rutile GeO2 [P42/mnm] (+1.5% uniaxial strain along [110]) was studied in PBE (remark: without LO-TO splitting), where its highest Γ-point phonon frequency equals 773 cm-1. As measured, unstrained GeO2 (rutile-type, P42/mnm) has a highest zone-centre phonon of 873 cm⁻¹ (300 K, micro-Raman spectroscopy).
Within revPBE, the Ni-Pt compound NiPt2 [Fm-3m] is found to have a DOS near EF (about ±0.2 eV) of 1.180 states/eV per atom, a spin polarization around the Fermi energy of -47.79 % and a max. atomic spin moment ms of 0.970 μ_B.
MgCdPI [P3m1] (+1% biaxial strain in the (0001) plane) was studied in GW (G0W0 from PBE), where its calculated minimum vertical band gap equals 1.114 eV.
Within HSE06@PBE, tantalum oxide (Ta2O5) [Pmm2] is found to have a calculated band gap Eg of 3.85 eV. Measurements on Ta2O5 (phase not stated) find a band gap of 4.2 eV (300 K).